Formula	Symmetry	System	Method	Remark	Cell volume per atom [Å³ per atom]	measured
B4N3As	P3m1	ε_biax = -1.2% in the (0001) plane	PET-MAD-S 1.6 (machine-learned potential)	-	7.4	-
Ga3InAsSb3	R3m	ε_biax = -4.5% in the (0001) plane	PBEsol	-	26.8	-
CuTi3	I4/mmm	-	EAM (force field)	doubtful: it relaxed to a cell whose proportions differ from the given one's by over 8%	16.4	CuTi3 (P4/mmm): volume 15.53 Å³/atom (diffraction)
Zn8Mg	I4/mmm	-	LDA	-	14.3	-
La2Ru2SiGe	Imma	-	PBEsol	-	21.1	-
K2GeClBr3	Immm	-	MACE-MPA-0 (machine-learned potential)	-	35.3	-
SnAuLi	P63/mmc	-	WC	-	19.3	volume 19.01 Å³/atom (diffraction)
Al2Ru4NbTi	P4/mmm	-	LAK	-	14.8	-